Simulation summary

vdW-DF-cx run on rhombohedral NbIn (#166) finished: calculated energy band gap = 0.0 eV
SevenNet-l3i5 (machine-learned potential) run on tetragonal ordered MnRhCoAl0.5Ga0.5 (#115), 2/2 superlattice finished: mean atomic volume = 13 Å^3/atom
r²SCAN run on cubic TaRu2In (#225) finished: formation energy = -0.4 eV/atom
EAM (force field) run on rhombohedral TiNi2Al2 (#160) finished: bulk modulus B = 88 GPa
HISS run on PbSnSe2, nanosheet, bilayer, twist angle 180°, Pb above subsurface Se finished: density of states N(E) averaged over approximately EF ± 0.2 eV = 0.234 states/eV per atom
r²SCAN run on orthorhombic ZrScCu2Si2 (#31), 2/2 superlattice finished: density of states N(E) averaged over approximately EF ± 0.4 eV = 0.423 states/eV per atom
PBEsol run on RbZnP (P63/mmc) finished: mean atomic volume = 25 Å^3/atom
MACE-MPA-0 (machine-learned potential) run on rhombohedral Sc4CuAuZnAl (#166), 2/2 superlattice finished: mean atomic volume = 19 Å^3/atom
PBEsol run on tetragonal Dy2VAsO8 (#119), 1/1 superlattice finished: maximum atom-resolved spin moment = 4.870 Bohr magnetons
r²SCAN run on monoclinic HfTiWAl2Ga (#8), 1/1 superlattice finished: mean atomic volume = 17 Å^3/atom
PBEsol run on orthorhombic Mn5Co (#65) (remark: doubtful) finished: density of states N(E) averaged over approximately EF ± 0.4 eV = 1.063 states/eV per atom, maximum atom-resolved spin moment = 1.763 Bohr magnetons
revPBE0 run on tetragonal AgCuCdSnS4 (#82) finished: calculated energy band gap = 1.9 eV
r²SCAN run on orthorhombic Ba4Sr6PdPt (#59), 2/2 superlattice finished: average distance from Pt to its 6 nearest neighbors = 3.017 Å
HSE06+D3(BJ) run on NiTe, sheet, two layers, turned 180°, Te over Ni (remark: doubtful) finished: workfunction = 5.0 eV
HSEsol run on Li3AgH4Se2S2 (P2), 2 + 2 superlattice finished: calculated energy band gap = 3.5 eV
r2SCAN+SOC run on Ba2Au2GaSn (Pmc21), 1 + 1 superlattice (remark: doubtful: it includes the strain energy of another functional's geometry) finished: formation energy = -0.7 eV/atom
r²SCAN run on tetragonal Ti2Cu3 (#139) finished: calculated energy band gap = 0.0 eV
PBEsol run on orthorhombic CdTiAlGa (#47), 3/3 superlattice finished: formation energy = -0.3 eV/atom
mTASK run on Ru2P2SeS (Pc), 2 + 2 superlattice finished: electron effective mass m* = 1.08 m_e
r²SCAN run on orthorhombic Rb2Pt3S4 (#69) finished: hole effective mass mh* harmonically averaged over directions = 1.082 m_e
PBEsol run on orthorhombic WPt (#51) finished: calculated energy band gap = 0.0 eV
SevenNet-0 (machine-learned potential) run on orthorhombic ScAlTe3 (#25), 2/2 superlattice finished: mean atomic volume = 40 Å^3/atom
TM run on cubic TiW (#221) finished: reflectance at 589 nm = 43.75 %, real refractive index (589 nm) = 2.801, k at 589 nm = 2.339, real refractive index (193 nm) = 0.941, k at 193 nm = 2.688
MACE-MPA-0 (machine-learned potential) run on rhombohedral NiAuAg2 (#160) finished: elastic stiffness coefficient c44 = 27.38 GPa, largest normal-mode wavenumber at the simulation cell's Brillouin-zone center = 193.5 cm-1, Poisson's ratio (Voigt–Reuss–Hill average) = 0.363, longitudinal wave velocity of the polycrystalline aggregate = 3.499 km s⁻¹, transverse elastic wave velocity in the polycrystal = 1.623 km s⁻¹, θD^el = 214.4 K
PET-OMat-S (machine-learned potential) run on tetragonal MgSnSe2 (#129), 4/4 superlattice finished: mean atomic volume = 25 Å^3/atom
HISS run on rock-salt KCl (Fm-3m) finished: calculated energy band gap = 7.2 eV [experiment: band gap 8.7 eV (single crystal, direct)]
SG4 run on hexagonal ordered Mg0.5Cd0.5Te (#187), 4/4 superlattice finished: mean atomic volume = 26 Å^3/atom
r²SCAN run on chalcopyrite CuGaTe2 (#122) finished: hole effective mass mh* harmonically averaged over directions = 0.170 m_e [experiment: CuGaTe2 (I-42d): hole mass 0.65 m_e (powder, doped, 300 K, density-of-states mass from measured Seebeck and Hall data)]
PBEsol+DMFT run on monoclinic HfTiN (#10) finished: largest long-lived d-shell local moment in the paramagnetic state = 0.103 Bohr magnetons, largest equal-time local magnetic moment of any d shell = 1.509 Bohr magnetons, m*/m_band = 1.102
r²SCAN run on tetragonal Cr4BC (#127), 2/2 superlattice finished: density = 7.082 g/cc, ⟨dNN⟩ = 2.103 Å, length of lattice vector a = 5.034 Å, c = 8.543 Å, average distance from B to its 10 nearest neighbors = 2.141 Å, average distance from C to its 10 nearest neighbors = 2.165 Å
r2SCAN+SOC run on Nb3S (Pm-3n) finished: density of states N(E) averaged over approximately EF ± 0.4 eV = 0.509 states/eV per atom
B3PW91 run on rhombohedral perovskite BiAlO3 finished: calculated energy band gap = 4.6 eV